{"compound": "MgCN2", "space_group": "R-3m", "system": "+1% biaxial strain in the (11-20) plane", "method": "mBEEF", "volume [Å3/atom]": 11.0}
{"compound": "zinc selenide", "space_group": "P3m1", "experimental value": "ZnSe (F-43m): volume 22.76 Å³/atom (diffraction)", "method": "DFT (PBEsol)", "volume [Å3/atom]": 22.4}
{"compound": "Al₃Pt₂", "space_group": "I4/mmm", "method": "BEEF-vdW", "volume [Å3/atom]": 15.2}
{"compound": "AgGa", "space_group": "P6̄m2", "experimental value": "AgGa (Pm-3m): volume 15.94 Å³/atom (diffraction)", "method": "SevenNet-l3i5 (machine-learned potential)", "volume [Å3/atom]": 17.7}
{"compound": "CaMnP₂Rh", "space_group": "I4̄m2", "system": "uniaxially strained by +1% along [100]", "method": "r2SCAN meta-GGA", "volume [Å3/atom]": 15.5}
{"compound": "RuSi₂", "space_group": "I4/mcm", "method": "SevenNet-0 (machine-learned potential)", "volume [Å3/atom]": 14.4}
{"compound": "Mo3W", "space_group": "Pm-3n", "method": "BLYP", "volume [Å3/atom]": 16.8}
{"compound": "BiS₂SbTe", "space_group": "P2/m", "method": "PET-OMAD-S+D3(BJ) (machine-learned potential)", "volume [Å3/atom]": 25.6}